First-principles data

- Si3GeC4 (Cm): r2SCAN volume 10.7 Å³ per atom
- InGeO3 (P-31m): SevenNet-0 (machine-learned potential) volume 15.3 Å³ per atom
- CsI2 (C2/m): HSE06 volume 59.7 Å³ per atom
- cubic inverse perovskite Ca3SiO: MACE-MPA-0+D3(BJ) (machine-learned potential) volume 20.9 Å³ per atom; vs experiment: Ca3SiO (Pnma): volume = 20.98 Å³/atom (diffraction)